With HSE06 hybrid DFT, we obtain for ScBiFe₂O₆ (R3) (remark: not the ground state) a net spin moment of 1.00 μB/atom.
With SevenNet-0 (machine-learned potential), we obtain for Sn₃CdSe₄ (C2/m) (remark: doubtful: it includes the strain energy of another functional's geometry) a ΔEf of -0.41 eV/atom.
Calculations on full-Heusler Ni₂MnSn with WC (remark: doubtful: it includes the strain energy of another functional's geometry) yield a ΔEf of -0.15 eV/atom. In experiments on it, the formation enthalpy is -118.8 kJ/mol (298 K, direct reaction calorimetry).
With PBE+D3(BJ), we obtain for Ga2TeSe (P-3m1) (-1% biaxial strain in the (0001) plane) a strain energy per atom of 1.852 meV per atom and an average in-plane normal stress (+ tensile, − compressive) of -1.002 GPa.
Calculations on HfZr4CN4 (Imm2) with PET-MAD-S 1.6 (machine-learned potential) yield a ΔEf of -1.82 eV/atom.
With DFT-LDA, we obtain for NiFe (Imma) (remark: doubtful: it includes the strain energy of another functional's geometry) an energy relative to the R3̄m ordering of -16.55 meV per atom.
Calculations on PdAu5Sn2 (Pmm2) with PW91 yield a density of states within about 0.2 eV of the Fermi energy of 0.288 states/eV per atom.
Calculations on TiPt₆Si₆ (P6/mmm) (at 10 GPa) with CHGNet 0.3.0 (machine-learned potential) yield a volume of 14.8 Å3/atom.
With DFT (PBEsol), we obtain for α-trigermanium tetranitride (remark: without LO-TO splitting) a maximum zone-center phonon frequency (no LO-TO splitting) of 876 1/cm. In the lab, Ge3N4 (Fd-3m) shows a highest zone-centre phonon of 856 cm⁻¹ (powder, Raman spectroscopy).
Calculations on Ca₂MnVO₅ (Ima2) with r2SCAN meta-GGA yield a net spin moment of 0.67 μB/atom.
With r2SCAN meta-GGA, we obtain for PtNiGeSi (Pm) (+2% biaxial strain in the (010) plane, other dimensions held) a density of states within about 0.2 eV of the Fermi energy of 0.362 states/eV per atom.
Calculations on In7NP6 (Imm2) with DFT (PBEsol) yield a maximum distance from In to its first-shell neighbors of 2.564 Å.